DFT results

formula & symmetry & case & method & remark & highest optical phonon frequency at Γ [cm^-1] & lab value \\
\hline
Sc2O3 (scandium sesquioxide) & #194 & in the In2O3 lattice & DFT-LDA & without LO-TO splitting & 594 & unstrained Sc2O3 (Ia-3): highest zone-centre phonon 669 cm⁻¹ (powder, Raman) \\
Ba4BiTe2I & #139 & - & PET-OMAD-S (machine-learned potential) & without LO-TO splitting & 100 & - \\
Ta2NiAl3 & #166 & - & MACE-MPA-0 (machine-learned potential) & without LO-TO splitting & 482 & - \\
Rb2MoCl4Br2 & #139 & - & PET-OMat-S (machine-learned potential) & without LO-TO splitting & 302 & - \\
ordered Si0.5Ge0.5 & #38 & in the SiSn lattice & GFN1-xTB (tight binding) & without LO-TO splitting & 313 & Si0.5Ge0.5 (diamond-type random alloy, Fd-3m): highest zone-centre phonon 490 cm⁻¹ (film, 300 K, Raman scattering) \\
CdSbO2F & P21/m & +0.5% biaxial strain in the (100) plane & SevenNet-l3i5+D3(BJ) (machine-learned potential) & without LO-TO splitting & 634 & - \\
Ca2ZnNi2 & #71 & - & HSE & without LO-TO splitting & 209 & - \\
LaIrAs & #109 & (100)-plane biaxial strain: +2%, cell clamped out of plane & r²SCAN & without LO-TO splitting & 219 & - \\
cubic boron nitride & - & [110], [001] shear strain component = +1.5% & r²SCAN & without LO-TO splitting & 1063 & unstrained BN (zinc blende, F-43m): highest zone-centre phonon 1055 cm⁻¹ (UV Raman) \\
In2Ga3NAs4 & R3m & +1% biaxial strain in the (0001) plane & PET-OMat-S (machine-learned potential) & without LO-TO splitting & 541 & - \\
Sc2RuMg & #123 & P = 1.5 GPa & PET-OMat-S (machine-learned potential) & without LO-TO splitting & 287 & - \\
SiO2 (silicon(IV) oxide) & #87 & - & r²SCAN & without LO-TO splitting & 985 & SiO2 (rutile (stishovite), P42/mnm): highest zone-centre phonon 967 cm⁻¹ (Raman scattering) \\